DFT results

Q: What does HSE06 give for K$_{2}$Ni$_{4}$TeSe$_{3}$ (Amm2)?
A: The volume is 21.4 Å³ per atom.

Task: estimate the PBEsol result for Cs2ThI6 (P-3m1).
Answer: hole mass (harmonic mean over directions) 0.973 m_e, shear modulus (Hill average) 3.38 GPa, Young's modulus (Hill average) 9.10 GPa, elastic constant C11 20.76 GPa and elastic constant C12 7.28 GPa

Q: What does HISS give for the (010) surface of Ni3Cu (C2/m) (3.7 Å film) (remark: doubtful: the run may have ended in a false, metastable or unconverged electronic or spin state)?
A: The net magnetic moment is 0.70 μB per atom.

Q: What does r2SCAN give for a KBiSe$_{2}$(11$\bar{2}$0) slab (R3m) (8.4 Å film)?
A: The calculated band gap is 2.13 eV.
As measured, bulk KBiSe2 (R-3m) has a band gap of 1.09 eV (powder, diffuse reflectance).

Q: What does PBEsol give for Ca substituting for Sc in 2H-ScCuO2 (P63/mmc) (1 in 8)?
A: The calculated widest gap near the Fermi level is 2.340 eV and the calculated gap between filled and empty levels is 0.000 eV.
Experiment gives undoped ScCuO2 (phase not stated) a band gap of 3.5 eV.

Q: What does r2SCAN give for the (11-20) surface of Ga4BAs4Sb (R3m) (5.9 Å film)?
A: The ionization potential is 4.91 eV.

Q: What does r2SCAN give for W$_{Mo}$ (14-fold site) in Mo$_{5}$Cr$_{4}$ (I4/mmm) (20% W)?
A: The lattice constant a is 9.076 Å, the lattice constant c is 3.042 Å, the mean distance from the doped site to its 14 nearest neighbours is 2.815 Å and the change in volume per atom is 0.293 %.

Task: estimate the LDA result for a sheet of BiIn3Te6 (P21/m) (1 layer).
Answer: electron affinity 4.56 eV

Task: estimate the LDA result for a MoRu$_{6}$Al$_{5}$(001) slab (Immm) (19.0 Å film).
Answer: density of states within about 0.2 eV of the Fermi level 0.573 states/eV per atom

Q: What does r2SCAN give for a Ca$_{6}$Pd$_{5}$Ag(010) slab (Cmmm) (22.3 Å film)?
A: The surface energy is 0.78 J/m².

Q: What does r2SCAN give for the (010) surface of Nb2CoSi2 (C2/m) (3.7 Å film)?
A: The density of states within about 0.2 eV of the Fermi level is 0.817 states/eV per atom.

Task: estimate the HSE06 result for Sb substituting for Si in TaIrSi (Pnma) (1 in 8).
Answer: substitution energy 2.90 eV

Task: estimate the PBEsol result for Al substituting for Si in ErCo2Si2 (I4/mmm) (25% Al).
Answer: density of states within about 0.4 eV of the Fermi level 1.398 states/eV per atom, spin polarisation near the Fermi level -61.89 %, net spin moment of the cell 5.314 μB and largest spin moment on one atom 2.627 μB

Q: What does MEAM (force field) give for the (001) surface of V11Pt (Immm) (6.2 Å film)?
A: The surface energy is 2.59 J/m².

Task: estimate the PBEsol result for the (001) surface of BaNiSn (P213) (3.4 Å film).
Answer: calculated band gap 0.00 eV

Q: What does r2SCAN+SOC give for Sn$_{Ta}$ (site 3 of 4) in Ta$_{4}$Nb$_{2}$VC$_{7}$ (R3m) (25% Sn)?
A: The density of states within about 0.4 eV of the Fermi level is 0.293 states/eV per atom.